Relaxed structures from a DFT study of interstitial Fe in HfO2 (Pca21)

They can include metastable forms and reference structures, such as a clean host or a free molecule. Learned potentials proposed many of the starting structures, and made any amorphous part.

A periodic cell (FeHf32O64, charge -1, atomic moments summing to 1.1 μB), relaxed in r2SCAN with forces of up to 0.24 eV/Å left:
97
Lattice="10.4923 0 0 5.2462 -10.0601 0 5.2462 0 -10.1175" pbc="T T T"
Hf 16.038 -8.908 -10.096
Hf 18.549 -6.216 -10.108
Hf 13.248 -6.081 -10.101
Hf 15.919 -3.862 -10.109
Hf 10.625 -3.824 -10.102
Hf 7.999 -1.126 -10.088
Hf 10.812 -8.899 -10.044
Fe 13.632 -8.504 -9.98
O 14.539 -9.906 -8.863
O 19.756 -9.868 -8.859
O 17.136 -5.251 -8.853
O 14.497 -4.823 -8.852
O 11.861 -5.221 -8.826
O 9.261 -4.841 -8.845
O 6.521 -0.412 -8.754
O 11.922 -0.221 -8.843
O 16.464 -7.908 -8.295
O 8.554 -7.194 -8.283
O 13.821 -7.191 -8.281
O 5.908 -2.946 -8.257
O 11.185 -2.871 -8.284
O 8.565 -2.202 -8.291
O 13.801 -2.188 -8.296
O 11.137 -7.914 -8.227
Hf 12.867 -8.939 -7.599
Hf 18.216 -8.909 -7.584
Hf 10.293 -6.199 -7.564
Hf 15.553 -6.215 -7.593
Hf 7.672 -3.874 -7.578
Hf 12.928 -3.865 -7.562
Hf 5.033 -1.216 -7.568
Hf 10.306 -1.195 -7.574
O 9.069 -9.903 -6.322
O 14.311 -9.902 -6.34
O 6.444 -5.249 -6.308
O 11.686 -5.228 -6.307
O 9.064 -4.856 -6.315
O 14.316 -4.858 -6.314
O 6.429 -0.209 -6.284
O 11.7 -0.213 -6.337
O 7.17 -7.918 -5.779
O 9.774 -7.213 -5.77
O 15.027 -7.217 -5.798
O 7.159 -2.882 -5.761
O 12.401 -2.877 -5.766
O 9.783 -2.189 -5.767
O 12.396 -7.889 -5.747
O 4.525 -2.211 -5.746
Hf 15.895 -8.905 -5.098
Hf 8.024 -1.185 -5.059
Hf 10.666 -8.888 -5.041
Hf 8.03 -6.225 -5.05
Hf 13.292 -6.223 -5.039
Hf 5.414 -3.888 -5.037
Hf 10.656 -3.873 -5.036
Hf 13.286 -1.2 -5.05
O 9.283 -9.902 -3.821
O 14.526 -9.886 -3.818
O 6.677 -5.23 -3.772
O 11.915 -5.227 -3.784
O 9.284 -4.863 -3.793
O 14.554 -4.877 -3.771
O 6.663 -0.197 -3.787
O 11.885 -0.218 -3.821
O 5.934 -7.895 -3.341
O 8.6 -7.235 -3.282
O 11.206 -7.905 -3.234
O 13.835 -7.218 -3.24
O 5.947 -2.86 -3.244
O 11.186 -2.874 -3.241
O 3.321 -2.193 -3.245
O 8.568 -2.176 -3.249
Hf 7.67 -8.904 -2.589
Hf 12.974 -8.913 -2.535
Hf 5.097 -6.252 -2.482
Hf 10.316 -6.222 -2.522
Hf 12.937 -3.866 -2.505
Hf 7.684 -3.842 -2.519
Hf 5.067 -1.177 -2.524
Hf 10.316 -1.172 -2.53
O 9.104 -9.876 -1.319
O 14.345 -9.894 -1.29
O 11.696 -5.235 -1.26
O 6.415 -5.135 -1.259
O 3.816 -4.852 -1.252
O 9.087 -4.817 -1.283
O 1.216 -0.201 -1.302
O 6.506 -0.231 -1.276
O 7.044 -7.682 -0.988
O 12.444 -7.885 -0.749
O 4.546 -7.213 -0.679
O 9.785 -7.196 -0.715
O 1.89 -2.861 -0.718
O 7.162 -2.855 -0.693
O 4.519 -2.164 -0.722
O 9.789 -2.182 -0.714
Hf 8.07 -1.166 -0.007

A periodic cell (FeHf32O64, charge +1, atomic moments summing to 0.9 μB), relaxed in r2SCAN with forces of up to 0.22 eV/Å left:
97
Lattice="10.4923 0 0 5.2462 -10.0601 0 5.2462 0 -10.1175" pbc="T T T"
O 14.541 -9.874 -8.854
O 11.929 -5.174 -8.875
O 17.165 -5.231 -8.864
O 9.277 -4.81 -8.885
O 14.54 -4.837 -8.871
O 6.692 -0.15 -8.857
O 11.885 -0.219 -8.866
O 19.875 -9.854 -8.826
O 16.391 -7.862 -8.365
O 11.261 -7.759 -8.441
O 8.58 -7.208 -8.291
O 13.817 -7.197 -8.322
O 5.975 -2.879 -8.345
O 11.202 -2.865 -8.316
O 8.566 -2.175 -8.313
O 13.838 -2.168 -8.33
Hf 12.981 -8.887 -7.578
Hf 17.983 -8.884 -7.555
Hf 15.557 -6.182 -7.599
Hf 10.36 -6.059 -7.625
Hf 7.702 -3.867 -7.598
Hf 12.964 -3.84 -7.593
Hf 5.11 -1.258 -7.567
Hf 10.301 -1.2 -7.592
Fe 9.862 -8.581 -7.387
O 9.003 -9.92 -6.335
O 14.3 -9.887 -6.318
O 6.463 -5.226 -6.339
O 11.719 -5.203 -6.328
O 9.095 -4.853 -6.338
O 14.331 -4.843 -6.334
O 6.45 -0.223 -6.305
O 11.627 -0.186 -6.307
O 9.827 -7.276 -5.89
O 7.12 -7.88 -5.771
O 12.437 -7.897 -5.78
O 15.034 -7.212 -5.804
O 7.157 -2.87 -5.801
O 12.407 -2.849 -5.796
O 4.536 -2.204 -5.79
O 9.778 -2.195 -5.787
Hf 8.043 -6.207 -5.077
Hf 13.305 -6.214 -5.059
Hf 5.427 -3.877 -5.059
Hf 8.048 -1.205 -5.056
Hf 10.736 -8.914 -4.968
Hf 15.871 -8.889 -5.018
Hf 10.678 -3.848 -5.047
Hf 13.279 -1.197 -5.038
O 9.314 -9.911 -3.796
O 14.544 -9.903 -3.776
O 6.685 -5.242 -3.814
O 11.924 -5.227 -3.805
O 9.298 -4.868 -3.82
O 14.551 -4.864 -3.804
O 6.7 -0.196 -3.778
O 11.926 -0.195 -3.8
O 8.626 -7.246 -3.336
O 13.853 -7.23 -3.273
O 5.969 -2.875 -3.263
O 11.218 -2.872 -3.258
O 3.347 -2.199 -3.261
O 8.599 -2.205 -3.262
O 5.969 -7.904 -3.238
O 11.246 -7.881 -3.229
Hf 7.73 -8.9 -2.557
Hf 12.978 -8.896 -2.5
Hf 5.088 -6.217 -2.529
Hf 10.334 -6.204 -2.534
Hf 7.714 -3.874 -2.543
Hf 12.966 -3.876 -2.53
Hf 5.096 -1.2 -2.52
Hf 10.335 -1.205 -2.526
O 9.087 -9.884 -1.273
O 6.468 -5.219 -1.278
O 11.718 -5.238 -1.277
O 3.847 -4.859 -1.277
O 9.088 -4.856 -1.285
O 1.235 -0.213 -1.285
O 6.467 -0.197 -1.272
O 14.347 -9.891 -1.246
O 7.185 -7.886 -0.779
O 9.779 -7.214 -0.758
O 12.417 -7.904 -0.711
O 4.536 -7.223 -0.746
O 1.929 -2.868 -0.733
O 7.172 -2.845 -0.744
O 4.545 -2.175 -0.727
O 9.795 -2.189 -0.727
Hf 5.47 -8.899 -0.076
Hf 10.647 -8.904 -0.036
Hf 8.048 -6.214 -0.008
Hf 13.296 -6.222 -0.007
Hf 10.681 -3.877 -0.026
Hf 5.433 -3.848 -0.023
Hf 2.797 -1.177 0
Hf 8.047 -1.193 0

A periodic cell (FeHf32O64, charge +1, atomic moments summing to 2.9 μB), relaxed in r2SCAN with forces of up to 0.18 eV/Å left:
97
Lattice="10.4923 0 0 5.2462 -10.0601 0 5.2462 0 -10.1175" pbc="T T T"
O 14.534 -9.87 -8.856
O 19.809 -9.875 -8.86
O 11.923 -5.171 -8.875
O 17.167 -5.238 -8.862
O 9.27 -4.802 -8.89
O 14.54 -4.842 -8.871
O 11.879 -0.226 -8.867
O 6.669 -0.143 -8.864
O 11.32 -7.733 -8.464
O 16.421 -7.872 -8.354
O 8.625 -7.22 -8.289
O 13.846 -7.199 -8.323
O 5.963 -2.881 -8.345
O 11.189 -2.873 -8.308
O 8.557 -2.164 -8.308
O 13.822 -2.181 -8.335
Hf 12.995 -8.883 -7.588
Hf 18.024 -8.902 -7.571
Hf 15.57 -6.188 -7.599
Hf 10.346 -6.028 -7.631
Hf 7.691 -3.858 -7.603
Hf 12.962 -3.848 -7.592
Hf 5.072 -1.271 -7.569
Hf 10.303 -1.198 -7.593
Fe 10.024 -8.601 -7.367
O 8.993 -9.954 -6.336
O 14.294 -9.89 -6.321
O 6.47 -5.223 -6.336
O 11.715 -5.206 -6.331
O 14.331 -4.853 -6.338
O 9.095 -4.837 -6.347
O 6.403 -0.173 -6.323
O 11.633 -0.183 -6.322
O 7.138 -7.89 -5.784
O 12.43 -7.895 -5.778
O 9.819 -7.232 -5.816
O 15.036 -7.213 -5.804
O 7.148 -2.854 -5.809
O 12.404 -2.855 -5.796
O 4.529 -2.221 -5.792
O 9.779 -2.187 -5.78
Hf 8.052 -6.218 -5.079
Hf 13.303 -6.214 -5.059
Hf 5.428 -3.885 -5.057
Hf 8.043 -1.197 -5.058
Hf 15.881 -8.888 -5.034
Hf 10.675 -3.85 -5.047
Hf 13.274 -1.208 -5.034
Hf 10.721 -8.897 -4.917
O 9.305 -9.915 -3.786
O 14.541 -9.898 -3.789
O 6.684 -5.242 -3.81
O 11.918 -5.23 -3.804
O 9.292 -4.86 -3.816
O 14.547 -4.862 -3.804
O 6.697 -0.193 -3.777
O 11.918 -0.199 -3.807
O 8.62 -7.241 -3.314
O 13.851 -7.226 -3.272
O 5.968 -2.874 -3.263
O 11.216 -2.874 -3.258
O 3.346 -2.201 -3.253
O 8.592 -2.199 -3.268
O 5.966 -7.907 -3.246
O 11.249 -7.88 -3.195
Hf 7.726 -8.902 -2.561
Hf 12.987 -8.89 -2.5
Hf 5.092 -6.215 -2.536
Hf 10.327 -6.197 -2.529
Hf 7.711 -3.875 -2.541
Hf 12.963 -3.881 -2.527
Hf 5.089 -1.206 -2.511
Hf 10.331 -1.203 -2.538
O 9.087 -9.882 -1.27
O 14.357 -9.889 -1.263
O 6.466 -5.223 -1.277
O 11.715 -5.238 -1.274
O 3.847 -4.862 -1.278
O 9.084 -4.861 -1.281
O 1.234 -0.217 -1.293
O 6.472 -0.198 -1.272
O 7.181 -7.893 -0.787
O 4.539 -7.222 -0.75
O 12.427 -7.911 -0.699
O 9.782 -7.214 -0.746
O 1.926 -2.87 -0.729
O 7.167 -2.85 -0.744
O 4.541 -2.171 -0.72
O 9.79 -2.192 -0.736
Hf 5.463 -8.903 -0.098
Hf 10.653 -8.903 -0.028
Hf 8.045 -6.222 -0.003
Hf 13.299 -6.224 -0.007
Hf 10.675 -3.878 -0.024
Hf 5.437 -3.842 -0.03
Hf 2.789 -1.178 0
Hf 8.047 -1.181 -0.008

A periodic cell (FeHf32O64, charge +3, atomic moments summing to 1 μB), relaxed in r2SCAN with forces of up to 0.31 eV/Å left:
97
Lattice="10.4923 0 0 5.2462 -10.0601 0 5.2462 0 -10.1175" pbc="T T T"
Hf 10.654 -8.865 -10.075
Hf 16.307 -8.863 -10.074
Hf 13.384 -1.209 -10.102
Fe 13.761 -8.647 -9.89
O 12.414 -9.802 -9.052
O 14.875 -9.896 -8.965
O 14.535 -4.871 -8.863
O 20.074 -10.029 -8.828
O 11.905 -5.181 -8.845
O 17.174 -5.165 -8.85
O 9.295 -4.804 -8.85
O 12.217 -0.058 -8.838
O 13.785 -7.335 -8.507
O 8.614 -7.223 -8.384
O 11.221 -2.803 -8.354
O 6.023 -2.743 -8.418
O 16.547 -7.81 -8.301
O 13.842 -2.243 -8.299
O 8.586 -2.147 -8.333
O 11.184 -7.836 -8.242
Hf 10.287 -6.185 -7.575
Hf 15.599 -6.18 -7.6
Hf 12.908 -3.853 -7.55
Hf 7.712 -3.834 -7.59
Hf 10.339 -1.191 -7.554
Hf 18.265 -8.801 -7.455
Hf 5.012 -1.314 -7.438
Hf 12.879 -8.735 -7.299
O 6.384 -0.134 -6.396
O 9.01 -9.937 -6.258
O 14.267 -9.92 -6.349
O 6.423 -5.23 -6.332
O 11.668 -5.223 -6.31
O 14.315 -4.858 -6.336
O 9.031 -4.846 -6.312
O 11.641 -0.155 -6.329
O 14.853 -7.311 -5.975
O 7.063 -2.819 -5.851
O 9.667 -7.268 -5.84
O 12.347 -2.858 -5.796
O 9.73 -2.21 -5.823
O 7.074 -7.857 -5.735
O 4.453 -2.231 -5.706
O 12.274 -7.831 -5.62
Hf 15.839 -8.885 -5.082
Hf 8.007 -1.205 -5.068
Hf 10.561 -8.899 -5.008
Hf 8.017 -6.191 -5.029
Hf 13.264 -6.152 -5.023
Hf 5.401 -3.896 -5.036
Hf 10.615 -3.863 -5.044
Hf 13.206 -1.215 -5.006
O 14.488 -9.876 -3.816
O 6.636 -5.198 -3.795
O 11.86 -5.244 -3.781
O 9.267 -4.87 -3.793
O 14.494 -4.842 -3.804
O 6.611 -0.208 -3.845
O 11.834 -0.195 -3.821
O 9.22 -9.887 -3.742
O 5.929 -7.872 -3.277
O 8.575 -7.219 -3.257
O 13.848 -7.212 -3.303
O 5.948 -2.848 -3.26
O 11.193 -2.848 -3.282
O 8.568 -2.181 -3.301
O 11.158 -7.935 -3.198
O 3.305 -2.169 -3.209
Hf 7.634 -8.907 -2.634
Hf 12.967 -8.909 -2.594
Hf 5.061 -6.199 -2.52
Hf 10.325 -6.228 -2.541
Hf 12.915 -3.869 -2.547
Hf 7.699 -3.828 -2.543
Hf 5.09 -1.193 -2.54
Hf 10.311 -1.16 -2.532
O 14.321 -9.85 -1.251
O 11.683 -5.25 -1.255
O 6.465 -5.188 -1.275
O 3.841 -4.815 -1.28
O 9.114 -4.841 -1.295
O 1.165 -0.158 -1.274
O 6.507 -0.22 -1.286
O 8.956 -9.807 -1.214
O 7.208 -7.795 -0.76
O 12.529 -7.805 -0.833
O 12.397 -2.899 -0.766
O 9.798 -2.207 -0.782
O 4.55 -2.147 -0.751
O 4.61 -7.161 -0.718
O 7.191 -2.867 -0.721
O 9.737 -7.326 -0.611
Hf 13.331 -6.142 -0.004
Hf 8.008 -5.986 -0.037
Hf 10.678 -3.858 -0.019
Hf 5.422 -3.821 -0.006
Hf 2.807 -1.31 -0.011

A periodic cell (FeHf32O64, charge +3, atomic moments summing to 2.9 μB), relaxed in r2SCAN with forces of up to 0.36 eV/Å left:
97
Lattice="10.4923 0 0 5.2462 -10.0601 0 5.2462 0 -10.1175" pbc="T T T"
Hf 13.307 -6.217 -10.116
O 17.168 -5.261 -8.856
O 11.894 -5.211 -8.873
O 9.257 -4.826 -8.889
O 14.523 -4.83 -8.876
O 6.724 -0.157 -8.869
O 11.872 -0.228 -8.881
O 14.549 -9.868 -8.844
O 19.902 -9.854 -8.845
O 16.32 -7.834 -8.407
O 5.976 -2.918 -8.368
O 8.572 -2.206 -8.358
O 11.164 -7.814 -8.347
O 13.753 -7.177 -8.304
O 11.189 -2.879 -8.323
O 13.83 -2.166 -8.329
O 8.601 -7.279 -8.244
Hf 17.826 -8.857 -7.573
Hf 15.534 -6.154 -7.597
Hf 10.346 -5.99 -7.633
Hf 7.696 -3.872 -7.617
Hf 12.943 -3.846 -7.603
Hf 5.083 -1.357 -7.583
Hf 10.257 -1.224 -7.585
Hf 12.978 -8.886 -7.544
Fe 9.9 -8.702 -7.358
O 11.259 -9.861 -6.497
O 8.775 -9.901 -6.446
O 14.108 -9.996 -6.285
O 6.451 -5.179 -6.331
O 11.71 -5.195 -6.328
O 9.082 -4.876 -6.34
O 14.327 -4.817 -6.329
O 11.461 -0.104 -6.317
O 9.816 -7.326 -5.953
O 7.092 -2.739 -5.903
O 17.568 -7.834 -5.792
O 15.01 -7.228 -5.846
O 12.398 -2.825 -5.826
O 4.531 -2.171 -5.8
O 9.776 -2.244 -5.777
O 12.428 -7.851 -5.707
Hf 8.026 -6.205 -5.08
Hf 13.332 -6.198 -5.05
Hf 5.42 -3.86 -5.06
Hf 15.847 -8.842 -4.964
Hf 10.705 -3.864 -5.029
Hf 13.269 -1.204 -5.039
Hf 8.114 -1.306 -4.93
Hf 10.742 -8.731 -4.732
O 6.738 -0.136 -3.864
O 9.345 -9.934 -3.829
O 6.702 -5.243 -3.812
O 11.942 -5.239 -3.791
O 9.297 -4.869 -3.813
O 14.582 -4.859 -3.79
O 11.966 -0.18 -3.807
O 14.604 -9.941 -3.734
O 8.768 -7.328 -3.443
O 13.929 -7.266 -3.297
O 11.262 -2.88 -3.268
O 6.05 -2.838 -3.319
O 3.384 -2.217 -3.294
O 6.042 -7.881 -3.228
O 8.66 -2.237 -3.205
O 11.337 -7.846 -3.065
Hf 7.768 -8.904 -2.564
Hf 13.065 -8.91 -2.472
Hf 5.11 -6.212 -2.513
Hf 10.346 -6.152 -2.495
Hf 7.722 -3.904 -2.518
Hf 13.003 -3.879 -2.52
Hf 5.114 -1.22 -2.54
Hf 10.405 -1.233 -2.494
O 9.127 -9.887 -1.292
O 11.757 -5.254 -1.263
O 6.493 -5.219 -1.276
O 3.866 -4.882 -1.27
O 9.122 -4.856 -1.282
O 1.291 -0.218 -1.302
O 6.516 -0.226 -1.317
O 14.403 -9.904 -1.229
O 7.197 -7.891 -0.758
O 9.775 -7.217 -0.765
O 1.935 -2.865 -0.751
O 4.558 -2.189 -0.773
O 12.465 -7.956 -0.653
O 4.556 -7.24 -0.736
O 7.182 -2.864 -0.735
O 9.817 -2.189 -0.699
Hf 5.494 -8.935 -0.123
Hf 10.651 -8.923 -0.07
Hf 13.3 -6.245 -0.004
Hf 10.7 -3.889 -0.03
Hf 5.431 -3.844 -0.03
Hf 2.817 -1.176 -0.004
Hf 8.048 -1.201 -0.008

A periodic cell (FeHf32O64, charge +6, atomic moments summing to 3.7 μB), relaxed in r2SCAN with forces of up to 0.15 eV/Å left:
97
Lattice="10.4923 0 0 5.2462 -10.0601 0 5.2462 0 -10.1175" pbc="T T T"
Hf 16.437 -8.858 -10.071
Hf 13.399 -1.257 -10.099
Fe 13.771 -8.653 -9.883
O 12.46 -9.698 -9.09
O 14.876 -9.686 -8.89
O 14.531 -4.913 -8.867
O 20.092 -10.002 -8.793
O 11.877 -5.167 -8.834
O 17.186 -5.128 -8.845
O 9.274 -4.761 -8.85
O 12.211 -0.078 -8.823
O 13.645 -7.362 -8.561
O 6.082 -2.652 -8.505
O 8.705 -7.27 -8.404
O 11.235 -2.794 -8.358
O 11.141 -7.799 -8.261
O 16.655 -7.745 -8.323
O 13.88 -2.263 -8.314
O 8.601 -2.076 -8.337
Hf 15.634 -6.162 -7.59
Hf 7.705 -3.792 -7.592
Hf 10.258 -6.074 -7.545
Hf 12.92 -3.843 -7.535
Hf 10.361 -1.205 -7.538
Hf 18.288 -8.827 -7.408
Hf 5.031 -1.319 -7.417
Hf 12.968 -8.727 -7.15
O 6.4 -0.087 -6.435
O 14.285 -9.975 -6.314
O 6.429 -5.221 -6.333
O 11.676 -5.218 -6.304
O 14.34 -4.874 -6.339
O 9.025 -4.834 -6.318
O 11.652 -0.142 -6.33
O 9.017 -9.95 -6.209
O 14.747 -7.41 -6.111
O 9.655 -7.272 -5.863
O 7.03 -2.796 -5.887
O 9.73 -2.232 -5.852
O 12.349 -2.859 -5.801
O 17.533 -7.842 -5.737
O 4.449 -2.24 -5.704
O 12.241 -7.82 -5.567
Hf 15.838 -8.896 -5.076
Hf 10.534 -8.896 -4.981
Hf 8.015 -6.196 -5.026
Hf 13.269 -6.139 -5.025
Hf 5.396 -3.898 -5.035
Hf 10.616 -3.853 -5.037
Hf 8.002 -1.241 -5.047
Hf 13.212 -1.244 -4.977
O 6.597 -0.221 -3.865
O 14.48 -9.888 -3.81
O 11.847 -5.266 -3.786
O 6.628 -5.211 -3.795
O 9.261 -4.872 -3.803
O 14.481 -4.844 -3.81
O 11.821 -0.198 -3.828
O 9.213 -9.894 -3.685
O 5.934 -7.876 -3.276
O 8.582 -7.231 -3.255
O 13.874 -7.229 -3.347
O 5.96 -2.861 -3.264
O 11.208 -2.851 -3.301
O 8.578 -2.207 -3.317
O 11.152 -7.951 -3.164
O 3.319 -2.182 -3.195
Hf 7.614 -8.911 -2.651
Hf 12.972 -8.917 -2.628
Hf 10.34 -6.215 -2.574
Hf 12.915 -3.885 -2.569
Hf 7.706 -3.85 -2.552
Hf 5.058 -6.194 -2.531
Hf 5.11 -1.222 -2.543
Hf 10.304 -1.186 -2.545
O 11.683 -5.288 -1.25
O 6.461 -5.192 -1.276
O 9.116 -4.883 -1.299
O 3.847 -4.804 -1.283
O 1.151 -0.183 -1.272
O 6.514 -0.227 -1.292
O 14.316 -9.861 -1.244
O 8.897 -9.777 -1.135
O 12.567 -7.785 -0.855
O 12.379 -2.943 -0.801
O 9.785 -2.235 -0.805
O 7.206 -7.822 -0.732
O 4.616 -7.158 -0.734
O 7.178 -2.876 -0.731
O 4.512 -2.102 -0.721
O 9.71 -7.415 -0.523
Hf 5.344 -8.894 -0.027
Hf 13.34 -6.107 -0.01
Hf 7.953 -5.952 -0.034
Hf 10.669 -3.882 -0.025
Hf 5.418 -3.795 -0.015
Hf 2.726 -1.382 -0.01

A periodic cell (FeHf32O64, charge +5, atomic moments summing to 2.9 μB), relaxed in r2SCAN with forces of up to 0.11 eV/Å left:
97
Lattice="10.4923 0 0 5.2462 -10.0601 0 5.2462 0 -10.1175" pbc="T T T"
Hf 10.672 -8.859 -10.084
Hf 13.468 -1.242 -10.061
Hf 16.597 -8.827 -9.952
Fe 13.889 -8.699 -9.949
O 12.575 -9.693 -9.107
O 15.005 -9.832 -9.044
O 14.526 -4.924 -8.858
O 15.075 -0.133 -8.899
O 17.729 -9.995 -8.787
O 17.182 -5.158 -8.837
O 11.892 -5.15 -8.83
O 9.298 -4.769 -8.836
O 13.828 -7.414 -8.61
O 8.649 -7.246 -8.466
O 6.09 -2.715 -8.5
O 11.253 -2.739 -8.379
O 11.237 -7.806 -8.262
O 13.909 -2.299 -8.298
O 8.593 -2.106 -8.328
O 16.601 -7.76 -8.204
Hf 10.265 -6.186 -7.588
Hf 15.606 -6.148 -7.565
Hf 7.709 -3.826 -7.583
Hf 12.898 -3.839 -7.529
Hf 10.329 -1.209 -7.501
Hf 5.075 -1.376 -7.395
Hf 18.324 -8.647 -7.253
Hf 12.901 -8.632 -7.205
O 14.245 -9.943 -6.377
O 6.4 -0.081 -6.421
O 9.015 -9.998 -6.268
O 6.412 -5.201 -6.307
O 11.636 -5.221 -6.305
O 9.019 -4.866 -6.296
O 14.309 -4.859 -6.322
O 11.621 -0.096 -6.335
O 14.677 -7.388 -6.098
O 9.484 -7.401 -5.983
O 6.986 -2.764 -5.914
O 12.299 -2.837 -5.821
O 9.69 -2.229 -5.842
O 4.416 -2.254 -5.664
O 12.151 -7.766 -5.601
O 17.444 -7.783 -5.629
Hf 15.771 -8.887 -5.08
Hf 7.973 -1.209 -5.079
Hf 10.521 -8.926 -5.006
Hf 7.998 -6.152 -4.976
Hf 13.239 -6.131 -5.012
Hf 5.38 -3.882 -4.997
Hf 10.593 -3.866 -5.038
Hf 13.186 -1.234 -4.997
O 6.568 -0.226 -3.856
O 14.439 -9.887 -3.83
O 11.832 -5.251 -3.777
O 6.624 -5.186 -3.764
O 9.266 -4.88 -3.776
O 14.465 -4.842 -3.799
O 11.782 -0.197 -3.841
O 9.18 -9.886 -3.731
O 13.857 -7.235 -3.359
O 8.575 -7.232 -3.26
O 11.194 -2.838 -3.312
O 8.556 -2.202 -3.344
O 5.892 -7.886 -3.238
O 11.141 -7.947 -3.22
O 5.94 -2.846 -3.227
O 3.296 -2.162 -3.195
Hf 7.583 -8.914 -2.67
Hf 12.948 -8.92 -2.616
Hf 12.898 -3.865 -2.564
Hf 5.046 -6.196 -2.513
Hf 10.341 -6.245 -2.548
Hf 7.707 -3.816 -2.51
Hf 5.08 -1.185 -2.518
Hf 10.285 -1.168 -2.544
O 11.669 -5.263 -1.253
O 6.457 -5.19 -1.256
O 9.097 -4.925 -1.278
O 3.85 -4.782 -1.286
O 1.133 -0.17 -1.272
O 6.492 -0.195 -1.256
O 14.306 -9.852 -1.248
O 8.846 -9.849 -1.218
O 12.569 -7.722 -0.913
O 12.368 -2.939 -0.796
O 9.778 -2.276 -0.848
O 7.28 -7.832 -0.746
O 4.635 -7.141 -0.722
O 7.191 -2.859 -0.712
O 4.507 -2.126 -0.732
O 9.807 -7.494 -0.603
Hf 13.359 -6.084 -0.012
Hf 7.946 -5.977 -0.006
Hf 10.663 -3.894 -0.019
Hf 5.43 -3.786 -0.008
Hf 2.743 -1.393 -0.005

A periodic cell (FeHf32O64, atomic moments summing to 1.9 μB), relaxed in r2SCAN with forces of up to 0.15 eV/Å left:
97
Lattice="10.4923 0 0 5.2462 -10.0601 0 5.2462 0 -10.1175" pbc="T T T"
Hf 8.051 -1.184 -10.113
Hf 13.318 -1.179 -10.116
O 14.568 -9.865 -8.864
O 19.787 -9.838 -8.88
O 11.882 -5.249 -8.872
O 17.18 -5.176 -8.86
O 14.567 -4.877 -8.898
O 9.292 -4.827 -8.864
O 11.936 -0.187 -8.862
O 6.714 -0.114 -8.869
O 6.11 -2.682 -8.51
O 11.185 -2.829 -8.358
O 11.207 -7.884 -8.297
O 16.479 -7.89 -8.34
O 8.582 -7.187 -8.312
O 13.845 -7.209 -8.335
O 8.616 -2.157 -8.313
O 13.848 -2.164 -8.297
Hf 12.982 -8.864 -7.586
Hf 18.211 -8.882 -7.6
Hf 15.59 -6.253 -7.581
Hf 10.322 -6.203 -7.598
Hf 12.816 -3.864 -7.562
Hf 7.739 -3.839 -7.583
Hf 10.344 -1.152 -7.598
Hf 5.136 -1.044 -7.59
Fe 15.202 -3.48 -7.415
O 14.357 -9.862 -6.332
O 9.115 -9.832 -6.334
O 6.484 -5.249 -6.319
O 11.668 -5.221 -6.311
O 14.294 -4.897 -6.339
O 9.085 -4.835 -6.332
O 6.504 -0.165 -6.312
O 11.736 -0.183 -6.335
O 7.178 -7.888 -5.793
O 12.426 -7.874 -5.782
O 9.801 -7.194 -5.777
O 15.045 -7.23 -5.791
O 7.213 -2.848 -5.779
O 12.401 -2.849 -5.772
O 9.813 -2.161 -5.792
O 4.563 -2.142 -5.761
Hf 15.94 -8.895 -5.057
Hf 8.06 -6.208 -5.064
Hf 8.076 -1.162 -5.057
Hf 13.313 -1.163 -5.07
Hf 10.69 -8.866 -5.047
Hf 13.299 -6.211 -5.044
Hf 5.482 -3.855 -5.006
Hf 10.657 -3.847 -5.043
O 9.306 -9.866 -3.803
O 14.56 -9.873 -3.8
O 6.7 -5.209 -3.789
O 11.929 -5.216 -3.803
O 14.561 -4.855 -3.8
O 9.305 -4.85 -3.802
O 6.689 -0.18 -3.797
O 11.937 -0.189 -3.797
O 5.977 -7.883 -3.26
O 11.225 -7.886 -3.252
O 8.6 -7.211 -3.261
O 13.848 -7.209 -3.251
O 11.217 -2.862 -3.251
O 3.364 -2.178 -3.285
O 8.611 -2.174 -3.266
O 5.999 -2.834 -3.225
Hf 12.978 -3.854 -2.558
Hf 7.721 -8.886 -2.53
Hf 12.972 -8.89 -2.525
Hf 5.102 -6.205 -2.526
Hf 10.339 -6.209 -2.537
Hf 7.732 -3.845 -2.519
Hf 5.092 -1.162 -2.531
Hf 10.349 -1.173 -2.529
O 9.087 -9.879 -1.27
O 14.347 -9.876 -1.275
O 6.478 -5.21 -1.276
O 11.735 -5.234 -1.282
O 3.853 -4.84 -1.278
O 9.104 -4.849 -1.29
O 1.223 -0.181 -1.266
O 6.474 -0.188 -1.274
O 1.955 -2.848 -0.798
O 7.178 -7.87 -0.738
O 12.436 -7.885 -0.726
O 4.559 -7.189 -0.724
O 9.803 -7.213 -0.743
O 7.187 -2.862 -0.713
O 4.552 -2.169 -0.74
O 9.794 -2.184 -0.749
Hf 10.718 -3.857 -0.051
Hf 5.448 -8.865 -0.008
Hf 10.687 -8.891 -0.018
Hf 8.063 -6.193 -0.01
Hf 13.302 -6.192 -0.005
Hf 5.421 -3.856 -0.023
